Calculated properties

* Mo3Rh2Cu3 (space group P-4m2): BEEF-vdW atomic volume 14 Å^3/atom
* Li4Mg2Cd2Bi3Sb (space group Fmm2): PET-MAD-S 1.6 (machine-learned potential) atomic volume 26 Å^3/atom
* Cd3Hg3Se2TeS3 (space group Cm): GGA-PBEsol atomic volume 28 Å^3/atom
* alpha-PbO2-type tin(IV) oxide (space group Pbcn): LAK atomic volume 12 Å^3/atom; vs lab value: SnO2 (P42/mnm): volume = 11.92 Å³/atom (diffraction)